WNbSe₂S₂ (P6̄m2, No. 187), 4 + 4 superlattice | PBE+D3(BJ) | atomic volume: 19.2 Å3/atom
GaInSSe, sheet, two layers, parallel, Se over Ga | revPBE+D3(BJ) | electron affinity χ: 4.50 eV
ordered SrSe₀.₅S₀.₅ (P4/nmm, No. 129), 2 + 2 superlattice | PBE | ρ_calc: 4.018 g cm⁻³ | nearest-neighbor distance averaged over all atoms: 3.037 angstrom | lattice parameter a: 4.376 angstrom | lattice constant c: 12.36 angstrom | average bond length from Se to its 6 closest atoms: 3.114 angstrom | average bond length from S to its 6 closest atoms: 3.072 angstrom
SnGeSi₂O₈ (Pm, No. 6), 1 + 1 superlattice | rigid-ion Morse (force field) | atomic volume: 9.5 Å3/atom
bismuth aluminum ruthenium oxide (Bi₂AlRuO₆) (R3, No. 146), 2 + 2 superlattice | MACE-MPA-0 (machine-learned potential) | formation energy from the elements: -1.64 eV atom⁻¹
Al₄V₂ScHfSb₄ (C222, No. 21), 1 + 1 superlattice | PBEsol | atomic volume: 18.5 Å3/atom
GeSb2Te4, sheet, two layers, parallel, Te over a deeper Te | rev-vdW-DF2 (remark: doubtful) | workfunction: 4.41 eV
InBN₂ (P3m1, No. 156) | PBE | effective mass of electrons: 0.18 m_0
KTlPb2I6 (Amm2), 1 + 1 superlattice | r2SCAN | ρ_calc: 5.533 g cm⁻³ | nearest-neighbor distance averaged over all atoms: 3.288 angstrom | lattice parameter a: 11.91 angstrom | cell length b: 4.668 angstrom | lattice constant c: 15.32 angstrom | average bond length from Tl to its 8 closest atoms: 3.703 angstrom
Nb₂VTaAs₂P₂ (Pmm2, No. 25), 1 + 1 superlattice | PBEsol | mean density of states in a window of roughly ±0.4 eV centred on EF: 0.310 states/eV per atom
ordered ZnS₀.₅Te₀.₅ (P4̄m2, No. 115) | HSE06@PBE | theoretical electronic band gap: 1.72 eV [measured: ZnS0.5Te0.5 (alloy): band gap 2.36 eV]
Co-Ni-Pd compound Co₆NiPd (Pmn2₁, No. 31), 2 + 2 superlattice | r2SCAN+rVV10 | mean density of states in a window of roughly ±0.4 eV centred on EF: 0.820 states/eV per atom | spin polarization near the Fermi level: -69.15 % | largest local magnetic moment (spin contribution): 1.934 μ_B
ordered NiSi₀.₂₅Ge₀.₇₅ (Pm, No. 6) | r2SCAN | atomic volume: 12.9 Å3/atom
platinum selenide (PtSe₂), sheet, two layers, parallel, Se over Pt | LDA | electron affinity χ: 4.75 eV
ordered In₀.₅Ga₀.₅P (Pca2₁, No. 29), 2 + 2 superlattice | PBE | average bond length from Ga to its 4 closest atoms: 2.399 angstrom
tin zinc telluride (SnZnTe₂), sheet | PBEsol+D3 (remark: doubtful) | electron affinity χ: 4.66 eV
Zn₂Cd₄Se₃S₃ (Pm, No. 6), 1 + 1 superlattice | PBE+D3(BJ) | theoretical electronic band gap: 0.88 eV
GeSSe, sheet, two layers, parallel, S over Se | PBE+D3(BJ) (remark: doubtful) | workfunction: 5.50 eV
Ni-V-Pt compound NiVPt (P4/nmm, No. 129), 1 + 1 superlattice | MACE-MPA-0 (machine-learned potential) | bulk modulus B0: 151 GPa
wurtzite AlAs | PBE | atomic volume: 23.6 Å3/atom [measured: AlAs (F-43m): volume 22.67 Å³/atom (diffraction)]
ordered AlSb₀.₅As₀.₅ (P4̄m2, No. 115), 3 + 3 superlattice | PBEsol | bulk modulus B0: 62 GPa
ZnCdSeS (Pmm2, No. 25), 3 + 3 superlattice | MACE-MPA-0 (machine-learned potential) | atomic volume: 24.9 Å3/atom
rubidium sodium gold oxide (Rb₂NaAuO) (P4/mmm, No. 123) | PBEsol | effective mass of electrons: 0.33 m_0
tin sulfide (SnS₂), sheet, two layers, parallel, S over S | PBE+D3(BJ) | ionization potential (IP): 6.74 eV
ordered In₀.₅Ga₀.₅Se, sheet, two layers, parallel, Se over Ga | PBE+D3 (remark: doubtful) | electron affinity χ: 4.36 eV
SrSeS (Cmme, No. 67), 2 + 2 superlattice | optB88-vdW (remark: doubtful: it includes the strain energy of another functional's geometry) | formation energy from the elements: -1.43 eV atom⁻¹
cobalt nickel silicide (CoNiSi₄) (P4/mmm, No. 123) | PBEsol | theoretical electronic band gap: 0.00 eV
GaInSTe, sheet, two layers, turned 180°, S over a hollow | r2SCAN+D3(BJ)-ATM | bilayer E_bind per unit area: 0.206 J m⁻²
Mo₂Ti₂CN₃ (P3m1, No. 156) | r2SCAN (remark: doubtful: it includes the strain energy of another functional's geometry) | formation energy from the elements: -0.88 eV atom⁻¹
scandium aluminum gallium oxide (Sc₂AlGaO₆) (R3, No. 146) | PBE | theoretical electronic band gap: 4.49 eV
Zr₄CN₃ (C2/m, No. 12) | r2SCAN | atomic volume: 12.3 Å3/atom
cobalt oxide (CoO₂), sheet | PBE+D3(BJ) | net magnetic moment μ: 0.33 μ_B/atom